DFT results

Q: What does PBE+D3(BJ) give for ordered MoSe₁.₅Te₀.₅ [P3m1, trigonal] (ordered P3m1 structure with 6% unlike-atom pairs)?
A: The volume is 20.7 Å³ per atom.

Q: What does DFT (PBE) give for AlInCdO₄ [Imma, orthorhombic] (+2.4% equibiaxial strain in (001), other strain components zero)?
A: The theoretical band gap is 1.17 eV.

Task: estimate the DFT (PBE) result for Ga₂In₂P₃Sb [Amm2, orthorhombic] (-2.4% uniaxial strain parallel to [100]).
Answer: volume 25.6 Å³ per atom

Q: What does r2SCAN meta-GGA give for Nb₅HfCN₅ [P4mm, tetragonal]?
A: The density of states within about 0.4 eV of the Fermi level is 0.421 states/eV per atom.

Q: What does DFT (PBE) give for BiSr₆Na₂SbO₁₂ [R3̄, rhombohedral]?
A: The theoretical band gap is 2.00 eV.

Task: estimate the PBE+U result for In₂Ni₉Gd [P4/mbm, tetragonal].
Answer: formation energy -0.21 eV per atom

Q: What does DFT (PBE) give for CoCd₃Se₂S₂ [Amm2, orthorhombic] (antiferromagnetic order between adjacent (100) planes)?
A: The volume is 25.6 Å³ per atom.

Q: What does r2SCAN meta-GGA give for NbVScO₆ [P1̄, triclinic]?
A: The net magnetic moment is 0.11 μB per atom.

Q: What does DFT (PBE) give for ordered Zr₀.₅Ti₀.₅O₂ [Pmn2₁, orthorhombic] (biaxially strained by -1% in the (001) plane)?
A: The theoretical band gap is 2.16 eV.
When unstrained Zr0.5Ti0.5O2 (alloy, Pbcn) is measured, the band gap is 3.65 eV (diffuse reflectance at room temperature).

Q: What does SevenNet-0 (machine-learned potential) give for θ-aluminum oxide?
A: The volume is 9.6 Å³ per atom.
Experiment gives Al2O3 (C2/m) a volume of 9.37 Å³/atom (diffraction).

Q: What does DFT (PBEsol) give for AgCuGa2Se4 [I-4]?
A: The volume is 23.1 Å³ per atom.

Task: estimate the SevenNet-0+D3(BJ) (machine-learned potential) result for InGaCu₂O₄ [P3̄m1, trigonal].
Answer: bulk modulus 140 GPa

Q: What does PBE+D3(BJ) give for Si₂GeO₆ [C222, orthorhombic] (biaxially strained by +1% in the (010) plane)?
A: The mean electron effective mass is 0.55 electron masses.

Q: What does DFT (PBE) give for MgGeN2 [R-3m]?
A: The bulk modulus is 185 GPa.

Task: estimate the LDA (VWN) result for HgY [Pm3̄m, cubic].
Answer: density of states within about 0.2 eV of the Fermi level 1.210 states/eV per atom and mean Fermi velocity 3.112 10⁵ m/s

Q: What does HSE06@PBE give for CdZnS2 [Ima2] (-4.5% biaxial strain in the (100) plane)?
A: The theoretical smallest direct gap is 2.395 eV.

Task: estimate the PET-OMat-S (machine-learned potential) result for Pt₂Ti₂GeSi [P4̄m2, tetragonal].
Answer: shear modulus (Hill average) 63.60 GPa, Young's modulus (Hill average) 168.1 GPa, elastic constant C11 254.6 GPa, elastic constant C12 88.14 GPa, elastic constant C13 128.8 GPa and elastic constant C33 214.4 GPa

Task: estimate the DFT (PBEsol) result for BaB2ZrO6 [R-3].
Answer: lattice constant a 5.170 Å, lattice constant c 16.82 Å, density 4.428 g/cm³, mean distance to the nearest neighbour 1.587 Å, shortest distance from O to its first shell of neighbours 1.377 Å and longest distance from O to its first shell of neighbours 1.377 Å

Task: estimate the r2SCAN meta-GGA result for Na2MgCd [P63/mmc] (+1.5% uniaxial strain along [1-100]).
Answer: density of states within about 0.2 eV of the Fermi level 0.491 states/eV per atom

Q: What does r2SCAN+SOC give for ordered Sn₀.₇Si₀.₃ [Imm2, orthorhombic] (+2% equibiaxial strain in (001), other strain components zero)?
A: The density of states within about 0.2 eV of the Fermi level is 0.493 states/eV per atom.

Task: estimate the AM05 result for yttrium scandate [R32, rhombohedral].
Answer: volume 12.9 Å³ per atom

Q: What does mBJ give for Ba₂Na₂H₃F₃ [P4̄m2, tetragonal] (remark: doubtful)?
A: The hole mass (harmonic mean over directions) is 3.342 m_e.

Task: estimate the RPBE result for ordered ZnSe₀.₅Te₀.₅ [P3m1, trigonal].
Answer: theoretical smallest direct gap 0.495 eV
In experiments on ZnSe0.5Te0.5 (alloy, F-43m), the band gap is 2.12 eV.

Task: estimate the DFT (PBE) result for ordered Ga₀.₅Al₀.₅Sb [R3m, rhombohedral] (biaxially strained by +1% in the (0001) plane).
Answer: lattice constant a 4.446 Å, lattice constant c 21.45 Å, density 4.617 g/cm³, mean distance to the nearest neighbour 2.699 Å, shortest distance from Ga to its first shell of neighbours 2.697 Å and longest distance from Ga to its first shell of neighbours 2.713 Å